{"compound": "YTaO4", "space_group": "Cmmm", "experiment": "YTaO4 (P2/c): volume 12.21 Å³/atom (diffraction)", "method": "PBE", "atomic volume [Å^3/atom]": 13.5}
{"compound": "CsCl-type AlRh", "method": "PBEsol", "atomic volume [Å^3/atom]": 13.3}
{"compound": "BiCrO3", "space_group": "P4mm", "system": "at 6 GPa", "experiment": "BiCrO3 (C2/c) at ambient pressure: volume 11.77 Å³/atom (80 K, diffraction)", "method": "LDA", "atomic volume [Å^3/atom]": 11.1}
{"compound": "B2 PtAl", "space_group": "Pm-3m", "system": "under biaxial strain of -0.75% in the (001) plane", "method": "r2SCAN", "atomic volume [Å^3/atom]": 14.4}
{"compound": "Al3InN4", "space_group": "Amm2", "system": "Imm2 configuration", "method": "r2SCAN", "atomic volume [Å^3/atom]": 11.6}
{"compound": "Sn3GeO8", "space_group": "Cmmm", "method": "PBE", "atomic volume [Å^3/atom]": 11.9}
{"compound": "Na6ZnGa2", "space_group": "C2/m", "method": "PET-MAD-S 1.6 (machine-learned potential)", "atomic volume [Å^3/atom]": 26.2}
{"compound": "VTi3Si2Ge2", "space_group": "Pm", "system": "under biaxial strain of -1.2% in the (010) plane", "method": "SevenNet-0 (machine-learned potential)", "atomic volume [Å^3/atom]": 14.9}
{"compound": "Ti4MoN5", "space_group": "R-3m", "system": "under biaxial strain of +2% in the (0001) plane", "method": "PET-OMat-S (machine-learned potential)", "atomic volume [Å^3/atom]": 9.9}
{"compound": "Ga2NAs", "space_group": "P3m1", "method": "MACE-MPA-0 (machine-learned potential)", "atomic volume [Å^3/atom]": 17.3}
{"compound": "NiV2", "space_group": "Fm-3m", "method": "r2SCAN", "atomic volume [Å^3/atom]": 14.2}
{"compound": "InGaAlP3", "space_group": "P3m1", "system": "under biaxial strain of -1% in the (0001) plane", "method": "PET-OMat-S (machine-learned potential)", "atomic volume [Å^3/atom]": 22.3}